We ran PET-MAD-S 1.6+D3(BJ) (machine-learned potential) on silver copper bromide (AgCuBr2) (P-4m2) and found that its ΔE_f is -0.4 eV per atom.
We ran rev-vdW-DF2 on copper lead oxide (Cu3PbO4) (Cm) and found that its ΔE_f is -0.7 eV per atom.
We ran PET-OMat-S (machine-learned potential) on LaNbCoAu (Amm2) and found that its ΔE_f is 0.0 eV per atom.
We ran SevenNet-l3i5 (machine-learned potential) on ClFNa2 (P4/mmm) and found that its ΔE_f is -2.2 eV per atom.
We ran DFT (LDA) on thallium gallium telluride (TlGaTe2) (I4/mcm) and found that its ΔE_f is -0.3 eV per atom.
We ran SevenNet-l3i5 (machine-learned potential) on rock-salt NY and found that its ΔE_f is -1.7 eV per atom. When NY (Fm-3m) is measured, the formation enthalpy is -301 kJ/mol (298 K).
When hafnium molybdenum nitride (HfMoN2) (P-6m2) is calculated with DFT-PBEsol, the ΔE_f is -1.0 eV per atom.
We ran MACE-MPA-0+D3(BJ) (machine-learned potential) on M'-YTaO4 (P2/c) and found that its ΔE_f is -3.5 eV per atom. In the lab, it shows a formation enthalpy of -2067 kJ/mol (M' monoclinic, powder, 298 K, oxide melt solution calorimetry with literature oxide enthalpies).